rhombohedral Pb$_{2}$Hg$_{2}$Zn$_{3}$Te$_{7}$ (R3m), in the Cd$_{2}$Hg$_{2}$Zn$_{3}$Te$_{7}$ lattice | PBEsol | lowest ω$_{opt}$(Γ) (< 0 if imaginary): -25.84 cm⁻¹
monoclinic potassium silanide (KSiH$_{3}$) (P2$_{1}$/m) | LDA | Θ$_{D}$ (elastic): 358.5 K
MgHg4STe4 (I-4m2), -0.75% biaxial strain in the (001) plane | MACE-MPA-0 (machine-learned potential) | strain energy: 0.493 meV per atom | direction-averaged in-plane stress σ$_{ip}$ (positive for tension): -0.308 GPa
CuAl2-type Zr$_{2}$Ni | r2SCAN | cell volume per atom: 18.3 Å³/atom; vs expt.: volume = 18.47 Å³/atom (diffraction)
monoclinic Al$_{2}$B$_{2}$NAs$_{3}$ (Cm) | r2SCAN | average N-site bond length (2 nearest neighbors): 1.537 Å
triclinic CaAlGa$_{3}$O$_{7}$ (P1), uniaxial strain ε = -1% along [010] | CHGNet 0.3.0 (machine-learned potential) | strain energy: 0.244 meV per atom | longitudinal stress in uniaxial tension (+) or compression (−): -0.580 GPa
tetragonal Mg$_{2}$AgGaTe$_{4}$ (I-42m), +4.5% uniaxial deformation along [001], cell otherwise fixed | HISS | computed minimum direct band gap: 2.404 eV | strain energy: 10.84 meV per atom | longitudinal stress in uniaxial tension (+) or compression (−): 2.376 GPa
Li2HgSnSSe3 (Cm) | PBEsol | cell volume per atom: 24.7 Å³/atom
orthorhombic Sr$_{2}$MnO$_{3}$ (Immm), uniaxial strain ε = -1% along [010] | r2SCAN+rVV10 | density of states within about 0.2 eV of the Fermi energy: 0.111 states/eV per atom | spin polarization near the Fermi level: 5.03 % | max. atomic spin moment m$_{s}$: 3.179 Bohr magnetons
CdHg2S3 (Imm2) | r2SCAN | conduction-band effective mass: 0.04 m_0
YIr (P63/mmc) | PBEsol | phonon-limited basal-plane resistivity at 300 K: 82.95 μΩ-cm | c-axis resistivity due to electron-phonon scattering at 300 K: 25.73 μΩ-cm | dimensionless electron–phonon coupling λ$_{el}$-ph: 0.933 | average distance an electron travels between collisions at 300 K: 2.943 nm
rhombohedral Mg$_{2}$SeTe (R-3m) | HSE06 | Θ$_{D}$ (elastic): 333.7 K